| Crystal | Space group | System | Method | Remark | Result | lab value |
|---|---|---|---|---|---|---|
| Au (gold) | - | - | r2SCAN meta-GGA | - | mean density of states in a window of roughly ±0.4 eV centred on E_F 0.271 states/eV per atom | - |
| trigonal CaZn₂AsBi | #156 | - | DFT (PBE) | - | mean density of states in a window of roughly ±0.4 eV centred on E_F 0.103 states/eV per atom | - |
| Nb | Im-3m | neutral H interstitial, 32-atom cell | rSCAN | doubtful | mean density of states in a window of roughly ±0.4 eV centred on E_F 1.274 states/eV per atom | - |
| hexagonal YCo₄B | #191 | - | DFT (PBEsol) | - | mean density of states in a window of roughly ±0.4 eV centred on E_F 1.135 states/eV per atom; spin polarization P close to the Fermi level -52.90 %; max. atomic spin moment m_s 1.565 μB | ordered moment 0.6 μB (powder, for Co, neutron diffraction) |
| NbWTi2O8 | Cmmm | - | SCAN | - | mean density of states in a window of roughly ±0.4 eV centred on E_F 0.474 states/eV per atom | - |
| TaW6Mo | R-3m | neutral Mo-on-W antisite (next to 3 Mo, 1 Ta and 4 W), 32-atom cell | r2SCAN meta-GGA | - | mean density of states in a window of roughly ±0.4 eV centred on E_F 0.365 states/eV per atom | - |
| monoclinic Ru₃Cu₄Al₃ | #6 | - | r2SCAN meta-GGA | - | mean density of states in a window of roughly ±0.4 eV centred on E_F 0.540 states/eV per atom | - |
| epsilon-tantalum(III) nitride | #189 | - | DFT (PBE) | - | mean density of states in a window of roughly ±0.4 eV centred on E_F 0.114 states/eV per atom | - |
| tetragonal IrPdGe | #129 | - | DFT (PBE) | - | mean density of states in a window of roughly ±0.4 eV centred on E_F 0.676 states/eV per atom | - |
| (100)-oriented orthorhombic IrPtSi₂ surface | #31 | 7.1 Å thick film | DFT (PBEsol) | - | mean density of states in a window of roughly ±0.4 eV centred on E_F 0.444 states/eV per atom | - |
| FeB-type TiSi | Pnma | Ta substituting for Ti, 25% Ta | DFT (PBEsol) | - | mean density of states in a window of roughly ±0.4 eV centred on E_F 0.452 states/eV per atom | - |
| monoclinic HfTiGe₂Si₂ | #5 | - | DFT (PBE) | - | mean density of states in a window of roughly ±0.4 eV centred on E_F 0.355 states/eV per atom | - |